Simulation summary

* W5C4 (space group R-3m): r²SCAN density ρ 16.04 g/cm3, energy relative to competing phases 80 meV per atom, cohesive energy (E_coh) 7.89 eV per atom, DOS at E_F 0.24 per eV per atom
* ReO3-type aluminum fluoride: GGA-PBE magnetic moment 0.00 μB per atom
* ScBC3 (space group Pbam): GGA-PBE density ρ 3.43 g/cm3, energy relative to competing phases 68 meV per atom, cohesive energy (E_coh) 7.09 eV per atom, DOS at E_F 0.15 per eV per atom
* TaNbO4Cl2 (space group P21/m): r2SCAN+rVV10 theoretical min. direct gap 2.31 eV
* Ba2AsI (space group R-3m): derived from diffusion Monte Carlo on cohesion (with LDA's fixed nodes, against r2SCAN+rVV10) reduction in cohesive energy by diffusion Monte Carlo 0.20 eV per atom
* La2MgO4 (space group Cmce): r²SCAN E_f -3.44 eV per atom
* C2N2Se (space group Cmcm): r2SCAN+D4 theoretical min. direct gap 3.97 eV
* thallium iron trichloride (space group C2/c): r2SCAN+U+rVV10 density ρ 4.97 g/cm3, energy relative to competing phases 19 meV per atom
* Mg5Ag (space group P63/mmc): r²SCAN volume 21.5 Å³ per atom
* 3R-MoS2 (space group R3m): DD-r2SCANH with spin-orbit coupling theoretical VBM–CBM gap 1.39 eV
* CrReO4 (space group C2/m): r2SCAN+U volume 10.3 Å³ per atom [experimental value: volume = 10.23 Å³/atom (diffraction)]
* SmZnPO (space group R-3m): r²SCAN density ρ 6.34 g/cm3, energy relative to competing phases -79 meV per atom
* sodium ferrate(IV) (space group I-4): r²SCAN E_f -1.51 eV per atom
* Sc2FeGa8 (space group P4/mmm): r²SCAN volume 16.4 Å³ per atom
* CrB-type YbSi (space group Cmcm): r²SCAN theoretical VBM–CBM gap 0.00 eV
* BaBe(BF4)F3 (space group R3m): r²SCAN E_f -3.54 eV per atom
* LiCuS (space group Ibam): HSEsol theoretical min. direct gap 2.93 eV, density ρ 3.76 g/cm3, energy relative to competing phases 29 meV per atom
* tin monosulfide (space group R-3m): r2SCAN+rVV10 theoretical min. direct gap 0.58 eV [experimental value: SnS (alpha-SnS, orthorhombic Pnma): smallest direct gap = 1.39 eV (single crystal, 27 K, spectroscopic ellipsometry)]
* uranium trioxide (space group Pm-3m): r²SCAN modulus of rigidity (G) 66 GPa, elastic modulus 174 GPa
* NaCaFeF6 (space group P312): r2SCAN+U E_f -3.26 eV per atom
* technetium tribromide (space group Fddd): r2SCAN+rVV10 density ρ 5.37 g/cm3, energy relative to competing phases 30 meV per atom, cohesive energy (E_coh) 3.27 eV per atom, DOS at E_F 0.20 per eV per atom
* ordered Cs0.2Rb0.8Br (space group I4/mmm): r2SCAN+rVV10 E_f -1.98 eV per atom
* CoCN2 (space group P63/mmc): r2SCAN+rVV10 theoretical VBM–CBM gap 0.87 eV
* ThAuIn (space group F-43m): r²SCAN Bader charge on Au -1.71 e
* Cu3MnTe4 (space group P-43m): r²SCAN density ρ 6.31 g/cm3, energy relative to competing phases 18 meV per atom, cohesive energy (E_coh) 3.19 eV per atom, DOS at E_F 0.52 per eV per atom
* W2Be10C7 (space group P-3m1): r2SCAN+rVV10 E_f -0.16 eV per atom
* Mg3B5H21 (space group Cc): a learned potential, harmonic, on a structure that the potential relaxed and DFT didn't frequency of the softest zone-centre optic mode with a machine-learning interatomic potential (negative when imaginary) 57 cm-1, highest Γ-point phonon frequency without LO-TO splitting (machine-learning potential) 2531 cm-1, MLIP-predicted frequency of the softest cell-doubling mode (negative for an unstable mode) 34 cm-1, maximum phonon frequency (machine-learning potential) 2533 cm-1, MLIP-predicted mean phonon wavenumber 1092 cm-1, upper-to-lower edge frequency ratio of the lowest phonon band gap (machine-learning potential, 1 if no gap) 1.03
* lithium thioantimonate (space group I-42m): r2SCAN+rVV10 density ρ 2.77 g/cm3, cohesive energy (E_coh) 3.38 eV per atom
* KPb3(B3O6)(SO4)2 (space group P3): r2SCAN+rVV10 volume 14.6 Å³ per atom
* CuTaO3 (space group R-3c): HSE theoretical min. direct gap 2.14 eV [experimental value: band gap = 2.23 eV (powder, diffuse reflectance)]
* defect chalcopyrite mercury gallium telluride: HSE06+D3 E_f -0.36 eV per atom
* cesium hexafluorogermanate (space group P42/mnm): r2SCAN+rVV10 E_f -2.98 eV per atom